DFT results

Q: What does HSE06 give for rock-salt BaTe [Fm-3m]?
A: The mean atomic volume is 43.7 A^3/atom.
In the lab, BaTe (Fm-3m) shows a volume of 42.62 Å³/atom (diffraction).

Q: What does r²SCAN give for Ca2Bi2TeSe3Br2 [Cm, #8]?
A: The mean atomic volume is 32.4 A^3/atom.

Task: estimate the r²SCAN result for Zr2Ni3Sn2 [R3m].
Answer: mean atomic volume 17.0 A^3/atom

Q: What does PBEsol give for BiO2 [C2/c, #15]?
A: The mean atomic volume is 14.1 A^3/atom.
As measured, it has a volume of 13.98 Å³/atom (diffraction).

Task: estimate the r²SCAN result for RhSn4 [I41/acd].
Answer: mean atomic volume 23.3 A^3/atom

Task: estimate the PBEsol result for Hf2TiIrO8 [Cmm2] (remark: doubtful).
Answer: mean atomic volume 11.5 A^3/atom

Task: estimate the CHGNet 0.3.0 (machine-learned potential) result for SrFeO2Cl [C2/m, #12] (remark: not the ground state).
Answer: mean atomic volume 18.8 A^3/atom

Task: estimate the SevenNet-l3i5 (machine-learned potential) result for TiV4Pt5 [P4/mmm, #123].
Answer: mean atomic volume 14.5 A^3/atom

Task: estimate the r²SCAN result for EuIrPt [Imma].
Answer: mean atomic volume 18.8 A^3/atom

Q: What does HISS+SOC give for Fe2P-type Pt2Ge [P-62m]?
A: The mean atomic volume is 15.1 A^3/atom.

Q: What does r²SCAN+rVV10 give for VPt8 [I4/mmm, #139]?
A: The mean atomic volume is 14.8 A^3/atom.

Q: What does PBEsol give for Li6SnSi2F18 [P3]?
A: The mean atomic volume is 10.5 A^3/atom.

Q: What does MACE-MPA-0 (machine-learned potential) give for AlIn2N2P [Imm2]?
A: The mean atomic volume is 16.9 A^3/atom.

Task: estimate the r²SCAN result for ZrIrP [Pnma, #62].
Answer: mean atomic volume 15.4 A^3/atom

Q: What does r²SCAN give for Co5Si3 [Cmmm] (remark: doubtful)?
A: The mean atomic volume is 10.3 A^3/atom.

Task: estimate the PBEsol result for HgIn2PbCl4 [C2/m, #12] (remark: doubtful: it relaxed to a cell whose proportions differ from the given one's by over 8%).
Answer: mean atomic volume 28.3 A^3/atom